Simulation summary

[r²SCAN] BaGe2O3 (space group C2/c, no. 15), at 2 GPa: threshold energy for strong absorption (10 per micrometer) = 2.764 eV, reflectivity at 589 nm = 19.23 %, refractive index at 589 nm = 2.560, Im(ñ) at 589 nm = 0.061, refractive index at 193 nm = 1.670, Im(ñ) at 193 nm = 0.988
[HSE06] Cr5B3 (space group I4/mcm, no. 140): atomic volume = 8.8 Å³ per atom; vs experiment: volume 9.91 Å³/atom (diffraction)